DFT results

C3H5NTe2 in P-1 (on the lattice of C3H5NSe2) was studied in r2SCAN+rVV10, where its calculated smallest direct gap equals 1.700 eV.
Within HSE06+D3(BJ), C18H8N4O2 in C2/m, No. 12 is found to have a calculated smallest direct gap of 2.815 eV.
Within HSE06+D3(BJ), N in R-3c is found to have a calculated smallest direct gap of 9.460 eV. As measured, N2 (Pa-3) has an optical gap of 8.5 eV (film, 6 K, VUV absorption).
C11H15AuCl2N2O2 in P1, No. 1 was studied in rVV10 (remark: doubtful: the cell isn't fully relaxed), where its calculated smallest direct gap equals 1.393 eV.
Within DFT-HSE06, Al8P5As3 in Pm, No. 6 is found to have a calculated smallest direct gap of 2.071 eV and an energy relative to the Amm2 order with 38% unlike pairs of -0.302 meV/atom.
C11H7N in P21, No. 4 (at 3 GPa) was studied in r2SCAN+D3(BJ)-ATM, where its calculated smallest direct gap equals 2.612 eV.
Cd3MgS3Te in P3m1, No. 156 (at 4 GPa) was studied in DFT-r2SCAN, where its calculated smallest direct gap equals 0.710 eV.
pyrochlore In2Si2O7 (at 15 GPa) was studied in WC, where its calculated smallest direct gap equals 2.913 eV.
the zinc tin oxide ZnSnO3 in P4/mbm, No. 127 was studied in r2SCANh, where its calculated smallest direct gap equals 2.171 eV and its median energy of the optical transitions equals 8.681 eV. Measurements on ZnSnO3 (R-3) find a band gap of 3.7 eV (powder, optical absorption).
CaWO4 in I41/a was studied in EV93, where its calculated smallest direct gap equals 4.277 eV.
Within HSE06+D3, C23H25NO4 in P-1, No. 2 is found to have a calculated smallest direct gap of 2.644 eV.
the calcium lead hafnium oxide CaPb2Hf3O9 in Cmmm, No. 65 (at 3 GPa) was studied in evGW@r2SCAN, where its calculated smallest direct gap equals 4.253 eV.
Within DFT-r2SCAN, Ta3SBr7 in Cm, No. 8 (under uniaxial strain of -1.5% in the [010] direction) is found to have a calculated smallest direct gap of 0.893 eV.
the zirconium titanium platinum sulfide Zr2TiPtS8 in P2/m, No. 10 (ε = +3.6% along [010], all other strain components zero) was studied in DFT (LDA), where its calculated smallest direct gap equals 0.417 eV.
the sodium lithium tin fluoride NaLiSnF6 in P312, No. 149 was studied in DFT-HSE06, where its calculated smallest direct gap equals 7.679 eV.
Na2H4InO4Br in P4/nmm, No. 129 (constrained to the Na2H4InO4Cl lattice) was studied in DFT-HSE06, where its calculated smallest direct gap equals 4.814 eV.
SiGe in P-6m2, No. 187 (+0.75% biaxial strain parallel to (10-10)) was studied in TASK, where its calculated smallest direct gap equals 1.388 eV.
Within DFT-HSE06, Ba3Mg2Cu2Bi4 in P-3m1 is found to have a calculated smallest direct gap of 0.479 eV and a hole mass (harmonic mean over directions) of 0.072 m_e.
TaNO in C2/m (+0.75% shear strain between [100] and [010]) was studied in DFT-HSE06 (remark: doubtful: the k-points may have missed a band edge, or a crossing of bands), where its calculated smallest direct gap equals 3.599 eV. When unstrained TaNO (C2/m) is measured, the smallest direct gap is 2.59 eV (powder, optical).
La6Mn2InGaS14 in P3, No. 143 (AFM stacking of FM (0001) layers) was studied in r2SCAN+rVV10, where its calculated smallest direct gap equals 2.136 eV.
Within PBEsol+D3(BJ), F in Fmmm, No. 69 is found to have a calculated smallest direct gap of 2.824 eV.
the rubidium gold copper telluride Rb2AuCuTe2 in C2/m, No. 12 was studied in DFT-HSE06, where its calculated smallest direct gap equals 2.391 eV.
C8H7BrO2 in P-1, No. 2 was studied in r2SCAN+D3(BJ), where its calculated smallest direct gap equals 2.617 eV.
Within WC, AgHgSI in Pmma, No. 51 (under biaxial strain of +2.4% in the (001) plane, other dimensions fixed) is found to have a calculated smallest direct gap of 1.134 eV.